DFT results

Crystal, Space group, Case, Method, Remark, Result, experiment
ZrYbSi2, Amm2, -, DFT-PBE, -, cell volume per atom 19.9 A^3/atom, -
Nb4CN, P21/m, -, PET-OMAD-S (machine-learned potential), -, bulk modulus 204 GPa, -
ferroelectric orthorhombic zirconium oxide(100), -, t_film = 5.3 Å, DFT-PBEsol, -, electron affinity (EA) 3.58 eV, ZrO2 (phase not stated): electron affinity 2.4 eV
CoFeB, Fmmm, -, DFT-PBEsol, doubtful, DOS within ~0.2 eV of EF 0.753 states/eV per atom, -
CuPt-ordered GaAlAs2, R3m, "(11-20) surface, 4.0 Å film", PET-OMat-S+D3(BJ) (machine-learned potential), -, surface energy per unit area 0.75 J/m^2, -
InGa2Y3N6, Cm, -, TPSS, -, direction-averaged hole mass mh (harmonic mean) 0.687 m0, -
MoPBr, P6_3mc, "2D sheet, 1 ML", DFT (LDA), doubtful, electron affinity (EA) 3.47 eV, -
double perovskite ReSr2LiO6(100), I4/m, t_film = 8.3 Å, DFT-PBEsol, -, calculated band gap 0.54 eV, -
inverse Heusler RuMn2Si, -, "neutral point defect Ru_Mn (next to 4 Mn and 4 Si), 32-atom supercell", DFT-PBE, doubtful, mean radial shift ⟨Δr⟩ of the defect's first neighbours (negative if inward) 0.032 Å; maximum host-atom displacement Δr_max 0.040 Å, -
GeSiO4, Pc, -, DFT-PBE, -, calculated Eg (direct) 4.123 eV, -
Al4CuPt(110), Cmme, t_film = 4.4 Å, PET-MAD-S 1.6 (machine-learned potential), -, surface energy per unit area 1.27 J/m^2, -
BiSbBr6, R3, -, PBE+D3(BJ), -, elastic stiffness constant C13 5.18 GPa; elastic stiffness constant C33 16.38 GPa; elastic stiffness constant C44 4.88 GPa, -
Re2WS3Se3, -, 2D sheet, DFT (LDA), doubtful, electron affinity (EA) 4.47 eV, -
In3PSb2, Imm2, "(010) surface, 6.7 Å film", PET-OMat-S (machine-learned potential), -, surface energy per unit area 0.38 J/m^2, -
Si2SnGe, Pmm2, -, DFT-HSE06, -, calculated width of the largest electronic gap close to EF 0.806 eV; calculated highest occupied to lowest unoccupied eigenvalue gap 0.806 eV, -
3R-MoS2, R3m, -, PBE+D2, -, direction-averaged hole mass mh (harmonic mean) 0.679 m0, "MoS2 (2H, P63/mmc): hole mass 0.8 m_e (in the basal plane, 20 K, ARPES)"